First-principles data

As measured, unstrained MgGeO3 (C2/c) has a volume of 10.88 Å³/atom (293 K, diffraction). When rhombohedral magnesium metagermanate (MgGeO3) (space group R32) (-1.6% biaxial strain parallel to (11-20)) is calculated with GGA-PBE, the volume per atom is 9.8 A^3/atom.